Crystal; Symmetry; Case; experimental value; Method; Remark; Result
AgNaY2S4; Pm; -; -; r²SCAN; -; theoretical energy band gap 2.57 eV
Au9PtNi2; C2/m; -; -; HSE; -; magnetization M 0.18 Bohr magnetons per atom
Ru5CoTa2; I4/mmm; -; -; HSE; -; theoretical energy band gap 0.00 eV
Au4Rh5; I4/mmm; -; -; r²SCAN; -; "theoretical density 15.55 g cm⁻³; average nearest-neighbor distance 2.693 Å; a-axis length 8.364 Å; unit cell dimension c 3.976 Å; Rh–neighbour distance averaged over the 12 closest atoms 2.777 Å"
CdMnTe2; Pmm2; -; CdMnTe2 (alloy, F-43m): band gap = 2.1 eV (293 K, optical absorption edge); PBE0; not the ground state; theoretical energy band gap 2.21 eV
CuBTeSe; Cc; -; -; GGA-PBEsol; -; volume per atom 18.8 Å3/atom
Bi3S3Te2; I4/mmm; -; -; HSE06+D3(BJ); -; ΔHf -0.12 eV/atom
MoMn3S8; R-3m; -; -; r2SCAN+rVV10; -; theoretical energy band gap 0.00 eV
NiCuBa2O4; C2/m; (001) biaxial strain, ε = -1%; -; TASK; -; largest local spin magnetic moment μ_spin 0.520 μB
InPtNb3Hf; P1; -; -; HSE12s; -; volume per atom 18.3 Å3/atom
RbSbO2; C2/c; -; -; PET-OMAD-S (machine-learned potential); -; volume per atom 20.8 Å3/atom
Pt2Mo2Ti3Hf; I4mm; -; -; r²SCAN; -; "N(E) within ~0.4 eV of EF 0.649 states/eV per atom; Γ-point frequency of the computational cell's topmost phonon branch 298.1 cm⁻¹; alloy formation enthalpy from the P4/mmm parent compounds Hf2MoPt and Ti2MoPt 17.35 meV/atom"